Q: What does PBEsol give for rock-salt hafnium mononitride [#225] (remark: doubtful: two programs disagree under PBEsol)?
A: The cell volume per atom is 11.4 Å³/atom.
Experimentally, HfN (Fm-3m) has a volume of 11.53 Å³/atom (diffraction).